## Ni₃Ga (Pm3̄m), elements: metals
r²SCAN results
energy of the cheapest swap of two unlike atoms: 0.88 eV

## Ca2TeSe (R-3m)
the study of doping limits (r2SCAN+rVV10, against HSE06's band edges) results
p-type doping limit above the valence-band top: -0.62 eV
n-type doping limit below the conduction-band bottom: -1.18 eV
higher doping limit: -0.62 eV

## Ta2O5 (C2/c)
HSE results
theoretical band gap: 3.90 eV
lab value: Ta2O5 (phase not stated): band gap 4.1 eV (approximate value)

## CaEu₂Zn(1 0 3) slab (P4/mmm)
r²SCAN results
work function: 2.75 eV

## Rh₂InPb₃ (Fmm2)
r²SCAN results
volume: 21.5 Å³ per atom

## Ag₁₅Al₁₆Se₂₄S₈Br (P1)
r2SCANh results
volume: 23.8 Å³ per atom

## GdWO₄Cl (C2/m)
HSE results
theoretical band gap: 4.58 eV

## α-NbPd₃
r2SCAN+rVV10 results
volume: 15.1 Å³ per atom
lab value: volume 15.01 Å³/atom (diffraction)

## V₅S₉ (C2)
r²SCAN results
density: 3.63 g/cm³
energy above competing phases: 30 meV/atom
cohesive energy: 4.66 eV/atom
states at Fermi level: 0.22 per eV per atom

## TiVC (I4̄2d)
r²SCAN results
shear modulus: 113 GPa
Young's modulus: 288 GPa

## PtTe₁₅O₄₈ (R3̄)
r2SCANh results
remark: the magnetic order is undecided
net magnetic moment: 0.03 μB per atom

## Zr₂N₂Te(011̄1) slab (P3̄m1)
r2SCAN+rVV10 results
surface energy: 0.99 J/m²

## Sc2B3C (P6/mmm)
r²SCAN results
bulk modulus: 214 GPa

## Sc2Ta2W3Re2 (P-3m1), (10-12) surface
r2SCAN+rVV10 results
work function: 3.80 eV

## Bi₁₂AuIn₁₉O₄₈ (P1)
r2SCANh results
theoretical least direct gap: 2.91 eV
theoretical band gap with spin-orbit coupling: 2.87 eV
density: 7.98 g/cm³
energy above competing phases: 107 meV/atom

## Ba₂ScWO₆ (Fm3̄m)
r²SCAN results
bulk modulus: 165 GPa

## stannite Ag2CdGeSe4 (I-42m)
HSEsol results
formation energy: -0.38 eV per atom

## Bi₂PtO₄ (Cmce)
HSE results
theoretical least direct gap: 0.72 eV
theoretical band gap with spin-orbit coupling: 0.53 eV

## TiSb12O20 (I23)
r²SCAN results
formation energy: -1.50 eV per atom

## Rh₄Sb₃Te₅ (R3)
r2SCAN+rVV10 results
net magnetic moment: 0.00 μB per atom

## TiGeF₆ (P1)
r²SCAN results
density: 3.36 g/cm³
energy above competing phases: -14 meV/atom
cohesive energy: 4.83 eV/atom

## LiPd2Al (I4/mmm)
r2SCAN+rVV10 results
shear modulus: 50 GPa
Young's modulus: 133 GPa

## Tl₄Au₃Te₄ (C2/m)
r2SCAN+rVV10 results
formation energy: -0.18 eV per atom

## Ta₄C₅ (I4/m)
r²SCAN results
bulk modulus: 266 GPa